(001)-oriented orthorhombic TiCoSi surface (No. 62), 3.4 Å slab
functional: DFT (PBE)
mean nearest-neighbour distance: 2.344 Å
separation of the film's two opposite outermost atomic planes: 2.030 Å
shortest interatomic distance: 2.228 Å

Ti2CN (P4/mmm)
functional: PW91
average DOS within approximately ±0.4 eV of the Fermi level: 0.300 states/eV per atom

TiSiC2 (P3m1), In substituting for Si (site 2 of 3), 1 in 9
functional: LAK
remark: doubtful: it includes the strain energy of another functional's geometry
substitution energy E_sub: 3.24 eV

BN (Fmm2), sheet, 2 layers
functional: optB88-vdW
calculated lowest direct bandgap: 4.252 eV
lab value: BN (hexagonal layered, P63/mmc): smallest direct gap 6.36 eV (film, 300 K, photocurrent excitation spectroscopy)

orthorhombic Mg2SiO4 (dimagnesium silicate) (No. 55), (010) surface, 8.8 Å slab
functional: DFT (PBEsol)
valence band maximum below the vacuum level: 5.93 eV

monoclinic Ta3WO8 (No. 12)
functional: r2SCAN meta-GGA
density: 10.24 g/cm^3
mean nearest-neighbour distance: 1.992 Å
cell parameter a: 9.937 Å
b lattice parameter: 5.621 Å
unit-cell edge length c: 4.961 Å
interaxial angle β in the conventional cell: 90.14 deg

ScTaN2 (P63/mmc), P substituting for N, 1 in 16
functional: MACE-MPA-0 (machine-learned potential)
substitution energy E_sub: 3.58 eV

(11-20)-oriented trigonal CoNiAs2 surface (No. 164), 3.6 Å slab
functional: optB86b-vdW
average DOS within approximately ±0.2 eV of the Fermi level: 0.490 states/eV per atom